We ran r2SCAN on monoclinic S7 Y2 Zr2 [C2/m] and found that its cell volume per atom is 28.6 Å3/atom.

We ran PET-OMat-S (machine-learned potential) on Ni2AuIn [P4/mmm] and found that its cell volume per atom is 14.8 Å3/atom.

When ScBi2SeS3Cl [Cm] (+0.75% biaxial strain in the (001) plane) is calculated with MS0, the computed lowest direct bandgap is 2.376 eV.

When orthorhombic Ge1 In3 Sc4 [Pmm2] is calculated with r2SCAN, the near-Fermi-level density of states (DOS, window half-width ≈ 0.2 eV) is 0.796 states/eV per atom.

We ran PBEsol on orthorhombic Ag2 Ge1 Se3 Te1 Zn1 [Amm2] and found that its enthalpy of formation is -0.19 eV per atom.

We ran PBEsol on tetragonal Al1 K1 O4 Si1 [I4̄] and found that its cell volume per atom is 15.4 Å3/atom. In experiments on Al1 K1 O4 Si1 (P63), the volume is 14.32 Å³/atom (diffraction).

We ran PBEsol on rhombohedral Mo2 Ta2 W3 [R3̄m] ((0001) plane strained biaxially by +2%) and found that its cell volume per atom is 16.4 Å3/atom.

We ran PBE0 on trigonal Al1 B1 N2 [P3m1] ((0001) plane strained biaxially by +0.75%) and found that its computed band gap is 6.34 eV.